DFT results

According to PBEsol, CsCl-type rubidium iodide (Pm-3m) ((001) plane strained biaxially by -2%) has a theoretical min. direct gap of 3.708 eV. Experimentally, unstrained RbI (rocksalt, Fm-3m) has a band gap of 6.1 eV.